Computed values

With SevenNet-l3i5 (machine-learned potential), we obtain for Zr2V3Ir (R-3m) a GH of 17.29 GPa, a Hill-averaged Young's modulus of 50.31 GPa, a stiffness matrix element C11 of 193.3 GPa, a stiffness matrix element C12 of 170.2 GPa, a stiffness matrix element C13 of 174.6 GPa and a stiffness matrix element C33 of 259.2 GPa. With r2SCAN, we obtain for rhombohedral Na1 S2 Tl1 (R3̄m) a mean atomic volume of 22.2 Å³ per atom. With MACE-MPA-0 (machine-learned potential), we obtain for tetragonal Al6 Au1 Ca1 (P4/mmm) a lowest q = 0 optical phonon frequency ν_opt (minus sign if imaginary) of 81.49 1/cm. With vdW-DF-C09, we obtain for CdZn2STe2 (I-4m2) (+3% uniaxial strain along [001]) a mean atomic volume of 26.7 Å³ per atom. Calculations on tetragonal Co2 La1 Si2 (I4/mmm) (constrained to the LaOs₂Si₂ lattice) with r2SCAN yield a density of states within about 0.2 eV of the Fermi energy of 0.650 states/eV per atom, a spin polarization P close to the Fermi level of 20.20 %, a maximum atom-resolved spin moment of 0.940 μ_B, a Drude plasma energy ħω_p averaged over directions of 4.125 eV, an in-plane Drude plasma frequency of 4.018 eV and a c-axis Drude plasma frequency of 4.331 eV. Calculations on hexagonal Ir1 Li1 S2 (P6₃/mmc) with r2SCAN yield a density of 6.483 g/cm3, an average distance from each atom to its closest neighbor of 2.487 Å, a lattice parameter a of 3.594 Å, a cell parameter along the c axis of 12.06 Å and an average Li-site bond length (6 nearest neighbors) of 2.756 Å. Experiment gives B1 Cl3 (P63/m) at ambient pressure a volume of 26.21 Å³/atom (diffraction). With PET-OMat-S+D3(BJ) (machine-learned potential), we obtain for hexagonal B1 Cl3 (P6₃/m) (pressurized to 3 GPa) a mean atomic volume of 21.0 Å³ per atom. Calculations on orthorhombic Ru1 Si2 Zr2 (Immm) (uniaxial strain ε = -0.5% along [001]) with r2SCAN+SOC yield a mean atomic volume of 16.7 Å³ per atom. Calculations on monoclinic Hf1 Y2 Zn3 (C2/m) with HSE06 yield a theoretical Eg of 0.00 eV. Calculations on Ba2CoGa (R3m) (on the lattice of Ba2PtGa) with PBEsol yield a lowest q = 0 optical phonon frequency ν_opt (minus sign if imaginary) of 41.23 1/cm. With AM05, we obtain for tetragonal Ge2 V1 (I4/mmm) (under +5.4% shear between [001] and [110]) a density of states within about 0.2 eV of the Fermi energy of 0.430 states/eV per atom, a mean Fermi speed of 4.732 10⁵ m/s, a strain energy of 20.75 meV per atom and a tangential stress of 8.625 GPa. With r2SCAN, we obtain for monoclinic C1 Ge5 Si1 Sn1 (Cm) a formation energy per atom of 0.31 eV per atom. With WC, we obtain for tetragonal Cu1 O1 S1 Y1 (P4/nmm) (pressurized to 5 GPa) (remark: without LO-TO splitting) a highest Γ-point phonon frequency of 575 1/cm. Calculations on trigonal C1 Nb1 Sn1 Ta1 (P3̄m1) with r2SCAN yield a formation energy per atom of -0.46 eV per atom. Calculations on cubic Be4 O3 Se1 (P4̄3m) with PET-OMat-S (machine-learned potential) yield a mean atomic volume of 9.4 Å³ per atom. With LDA, we obtain for trigonal Al1 Ga2 P1 Sb2 (P3m1) a mean atomic volume of 25.2 Å³ per atom.